Computed values

* wurtzite ZnTe in P63mc: GGA-PBE density 5.419 g/cm³, mean distance to the nearest neighbour 2.676 Å, lattice constant a 4.362 Å, lattice constant c 7.179 Å, mean distance from the Te site to its 4 nearest neighbours 2.678 Å [lab value: a = 4.31, c = 7.09 Å (hexagonal high-temperature form, high-temperature form, above 430 C); ZnTe (cubic, F-43m): density 5.636 g/cm³ (single crystal, 298 K)]
* orthorhombic WO₃ in Cmcm, +2.4% uniaxial strain along [001]: GGA-PBE volume 14.5 Å³/atom [lab value: unstrained WO3 (P21/c): volume 13.24 Å³/atom (diffraction)]
* orthorhombic MoZrS₂ in Pmm2: MACE-MPA-0 (machine-learned potential) shear modulus (Hill average) 79.83 GPa, Young's modulus (Hill average) 208.3 GPa, Poisson's ratio (Hill average) 0.305, longitudinal speed of sound in a polycrystal 6.603 km/s, transverse speed of sound in a polycrystal 3.499 km/s, elastic Debye temperature 462.1 K
* monoclinic VTaO₅ in P2₁/m, +2.4% biaxial strain in the (001) plane, other dimensions held: GGA-PBEsol electron effective mass 2.53 m_e